First-principles data

Crystal	Space group	experiment	Method	Result
BaMgPdGa	R3m	-	r2SCAN	barium electric field gradient (Vzz) -9.58 ×10²¹ V/m²; EFG asymmetry (Ba) 0.00; magnitude of e²qQ/h at the Ba site 54.7 MHz; highest nuclear quadrupole resonance frequency of barium 27.3 MHz; magnesium electric field gradient (Vzz) 2.94 ×10²¹ V/m²; EFG asymmetry (Mg) 0.00
Al2Sr3Si2	No. 71	-	r2SCAN	aluminum electric field gradient (Vzz) -1.15 ×10²¹ V/m²; EFG asymmetry (Al) 0.98; magnitude of e²qQ/h at the Al site 4.08 MHz; highest nuclear quadrupole resonance frequency of aluminum 1.08 MHz; silicon electric field gradient (Vzz) -0.35 ×10²¹ V/m²; EFG asymmetry (Si) 0.38
Pt2RhV	No. 40	-	r2SCAN	vanadium electric field gradient (Vzz) -1.34 ×10²¹ V/m²; EFG asymmetry (V) 0.23; magnitude of e²qQ/h at the V site 1.68 MHz; highest nuclear quadrupole resonance frequency of vanadium 0.358 MHz; rhodium electric field gradient (Vzz) 2.93 ×10²¹ V/m²; EFG asymmetry (Rh) 0.28
La2Rh3Si	R-3m	-	r2SCAN	lanthanum electric field gradient (Vzz) 12.0 ×10²¹ V/m²; EFG asymmetry (La) 0.00; magnitude of e²qQ/h at the La site 59.9 MHz; highest nuclear quadrupole resonance frequency of lanthanum 12.8 MHz; rhodium electric field gradient (Vzz) 11.0 ×10²¹ V/m²; EFG asymmetry (Rh) 0.55
RuLu3O7	No. 38	-	r2SCAN	ruthenium electric field gradient (Vzz) 6.00 ×10²¹ V/m²; EFG asymmetry (Ru) 0.27; magnitude of e²qQ/h at the Ru site 66.7 MHz; highest nuclear quadrupole resonance frequency of ruthenium 19.7 MHz
Ir2CoSc3	No. 164	-	r2SCAN	cobalt electric field gradient (Vzz) -0.56 ×10²¹ V/m²; EFG asymmetry (Co) 0.13; magnitude of e²qQ/h at the Co site 5.68 MHz; highest nuclear quadrupole resonance frequency of cobalt 1.21 MHz
Nb3SBr3Cl4	No. 156	-	r2SCAN+rVV10	niobium electric field gradient (Vzz) -10.3 ×10²¹ V/m²; EFG asymmetry (Nb) 0.01; magnitude of e²qQ/h at the Nb site 79.6 MHz; highest nuclear quadrupole resonance frequency of niobium 13.3 MHz; sulfur electric field gradient (Vzz) -1.79 ×10²¹ V/m²; EFG asymmetry (S) 0.00
Ni2Y2Si	No. 15	-	r2SCAN	yttrium electric field gradient (Vzz) 6.65 ×10²¹ V/m²; EFG asymmetry (Y) 0.54; nickel electric field gradient (Vzz) 4.97 ×10²¹ V/m²; EFG asymmetry (Ni) 0.12; magnitude of e²qQ/h at the Ni site 19.5 MHz; highest nuclear quadrupole resonance frequency of nickel 9.76 MHz
SrNi3Zn2	P6/mmm	-	r2SCAN	strontium electric field gradient (Vzz) 4.04 ×10²¹ V/m²; EFG asymmetry (Sr) 0.00; magnitude of e²qQ/h at the Sr site 29.8 MHz; highest nuclear quadrupole resonance frequency of strontium 4.96 MHz; nickel electric field gradient (Vzz) -2.66 ×10²¹ V/m²; EFG asymmetry (Ni) 0.33
VAgSe2	No. 57	-	r2SCAN	selenium electric field gradient (Vzz) 7.80 ×10²¹ V/m²; EFG asymmetry (Se) 0.28
Pd4MgLa2Si3	No. 115	-	r2SCAN	lanthanum electric field gradient (Vzz) -5.59 ×10²¹ V/m²; EFG asymmetry (La) 0.61; magnitude of e²qQ/h at the La site 27.8 MHz; highest nuclear quadrupole resonance frequency of lanthanum 5.73 MHz; magnesium electric field gradient (Vzz) 1.35 ×10²¹ V/m²; EFG asymmetry (Mg) 0.00
Al2La	No. 74	-	r2SCAN	aluminum electric field gradient (Vzz) 1.30 ×10²¹ V/m²; EFG asymmetry (Al) 0.03; magnitude of e²qQ/h at the Al site 4.61 MHz; highest nuclear quadrupole resonance frequency of aluminum 1.38 MHz
C8H7BrO2	No. 4	-	r2SCAN+rVV10	bromine electric field gradient (Vzz) 72.6 ×10²¹ V/m²; EFG asymmetry (Br) 0.10; magnitude of e²qQ/h at the Br site 542 MHz; highest nuclear quadrupole resonance frequency of bromine 271 MHz
RbTlS2O8	No. 155	-	r2SCAN	rubidium electric field gradient (Vzz) 4.33 ×10²¹ V/m²; EFG asymmetry (Rb) 0.00; magnitude of e²qQ/h at the Rb site 14.0 MHz; highest nuclear quadrupole resonance frequency of rubidium 6.99 MHz; thallium electric field gradient (Vzz) -11.6 ×10²¹ V/m²; EFG asymmetry (Tl) 0.00
PtYGe	No. 187	-	r2SCAN	yttrium electric field gradient (Vzz) 0.02 ×10²¹ V/m²; germanium electric field gradient (Vzz) 10.9 ×10²¹ V/m²; EFG asymmetry (Ge) 0.00; magnitude of e²qQ/h at the Ge site 51.6 MHz; highest nuclear quadrupole resonance frequency of germanium 8.61 MHz
ordered PbI1.75Br0.25	No. 156	-	r2SCAN+rVV10	bromine electric field gradient (Vzz) -4.52 ×10²¹ V/m²; EFG asymmetry (Br) 0.00; magnitude of e²qQ/h at the Br site 33.7 MHz; highest nuclear quadrupole resonance frequency of bromine 16.9 MHz
GaSrGeH	No. 156	-	r2SCAN	strontium electric field gradient (Vzz) 3.17 ×10²¹ V/m²; EFG asymmetry (Sr) 0.00; magnitude of e²qQ/h at the Sr site 23.4 MHz; highest nuclear quadrupole resonance frequency of strontium 3.90 MHz; gallium electric field gradient (Vzz) 4.67 ×10²¹ V/m²; EFG asymmetry (Ga) 0.00
V2O5	No. 55	V2O5 (Pmmn): field gradient asymmetry 0.04 (for V, by nuclear magnetic resonance, on a single crystal), quadrupole coupling 0.805 MHz (for V, for ⁵¹V, by nuclear magnetic resonance, on a single crystal)	r2SCAN	vanadium electric field gradient (Vzz) 5.66 ×10²¹ V/m²; EFG asymmetry (V) 0.50; magnitude of e²qQ/h at the V site 7.12 MHz; highest nuclear quadrupole resonance frequency of vanadium 1.49 MHz
Chevrel phase Mo6ErS8	-	-	r2SCAN	molybdenum electric field gradient (Vzz) 3.79 ×10²¹ V/m²; EFG asymmetry (Mo) 0.71; magnitude of e²qQ/h at the Mo site 2.02 MHz; highest nuclear quadrupole resonance frequency of molybdenum 0.559 MHz
CuPt4Ca2Ge3	No. 115	-	r2SCAN	calcium electric field gradient (Vzz) 1.09 ×10²¹ V/m²; EFG asymmetry (Ca) 0.08; magnitude of e²qQ/h at the Ca site 1.08 MHz; highest nuclear quadrupole resonance frequency of calcium 0.231 MHz; copper electric field gradient (Vzz) -0.17 ×10²¹ V/m²; EFG asymmetry (Cu) 0.00
ZnPd3Hf2	No. 99	-	r2SCAN	zinc electric field gradient (Vzz) -2.09 ×10²¹ V/m²; EFG asymmetry (Zn) 0.00; magnitude of e²qQ/h at the Zn site 6.16 MHz; highest nuclear quadrupole resonance frequency of zinc 1.85 MHz
alpha-Bi2Mg3	No. 164	-	r2SCAN+rVV10	bismuth electric field gradient (Vzz) 11.0 ×10²¹ V/m²; EFG asymmetry (Bi) 0.00; magnitude of e²qQ/h at the Bi site 113 MHz; highest nuclear quadrupole resonance frequency of bismuth 18.8 MHz
Ga4MnZnS8	No. 81	-	r2SCAN	zinc electric field gradient (Vzz) 1.42 ×10²¹ V/m²; EFG asymmetry (Zn) 0.00; magnitude of e²qQ/h at the Zn site 4.19 MHz; highest nuclear quadrupole resonance frequency of zinc 1.26 MHz; manganese electric field gradient (Vzz) 1.24 ×10²¹ V/m²; EFG asymmetry (Mn) 0.01
Rh6LaGe3As	No. 187	-	r2SCAN	lanthanum electric field gradient (Vzz) -5.19 ×10²¹ V/m²; EFG asymmetry (La) 0.00; magnitude of e²qQ/h at the La site 25.9 MHz; highest nuclear quadrupole resonance frequency of lanthanum 5.54 MHz; germanium electric field gradient (Vzz) 8.09 ×10²¹ V/m²; EFG asymmetry (Ge) 0.40
orthorhombic InAgSe2	-	-	r2SCAN+rVV10	silver electric field gradient (Vzz) 1.68 ×10²¹ V/m²; EFG asymmetry (Ag) 0.73; indium electric field gradient (Vzz) -1.08 ×10²¹ V/m²; EFG asymmetry (In) 0.58; magnitude of e²qQ/h at the In site 20.2 MHz; highest nuclear quadrupole resonance frequency of indium 3.27 MHz
Ti4Ga5Al	P4/m	-	r2SCAN	titanium electric field gradient (Vzz) 2.52 ×10²¹ V/m²; EFG asymmetry (Ti) 0.98; magnitude of e²qQ/h at the Ti site 15.1 MHz; highest nuclear quadrupole resonance frequency of titanium 2.90 MHz; aluminum electric field gradient (Vzz) 3.06 ×10²¹ V/m²; EFG asymmetry (Al) 0.00
CuNiBa	No. 11	-	r2SCAN+rVV10	barium electric field gradient (Vzz) -8.13 ×10²¹ V/m²; EFG asymmetry (Ba) 0.79; magnitude of e²qQ/h at the Ba site 46.4 MHz; highest nuclear quadrupole resonance frequency of barium 25.5 MHz; nickel electric field gradient (Vzz) 3.09 ×10²¹ V/m²; EFG asymmetry (Ni) 0.71
Na2BaMg(PO4)2	P-3	-	r2SCAN	phosphorus electric field gradient (Vzz) -1.82 ×10²¹ V/m²; EFG asymmetry (P) 0.00
ZnRhTa	No. 194	-	r2SCAN	tantalum electric field gradient (Vzz) 5.65 ×10²¹ V/m²; EFG asymmetry (Ta) 0.00; magnitude of e²qQ/h at the Ta site 433 MHz; highest nuclear quadrupole resonance frequency of tantalum 92.8 MHz; rhodium electric field gradient (Vzz) 4.22 ×10²¹ V/m²; EFG asymmetry (Rh) 0.00
Mn5TaTi4	No. 123	-	r2SCAN	tantalum electric field gradient (Vzz) -0.84 ×10²¹ V/m²; EFG asymmetry (Ta) 0.00; magnitude of e²qQ/h at the Ta site 64.1 MHz; highest nuclear quadrupole resonance frequency of tantalum 13.7 MHz
RuMgY2C	No. 123	-	r2SCAN	ruthenium electric field gradient (Vzz) -21.9 ×10²¹ V/m²; EFG asymmetry (Ru) 0.00; magnitude of e²qQ/h at the Ru site 244 MHz; highest nuclear quadrupole resonance frequency of ruthenium 73.1 MHz; carbon electric field gradient (Vzz) -3.52 ×10²¹ V/m²; EFG asymmetry (C) 0.00
TlAlVF6	Imma	-	r2SCAN+U	thallium electric field gradient (Vzz) -5.92 ×10²¹ V/m²; EFG asymmetry (Tl) 0.12; aluminum electric field gradient (Vzz) 1.26 ×10²¹ V/m²; EFG asymmetry (Al) 0.02; magnitude of e²qQ/h at the Al site 4.46 MHz; highest nuclear quadrupole resonance frequency of aluminum 1.34 MHz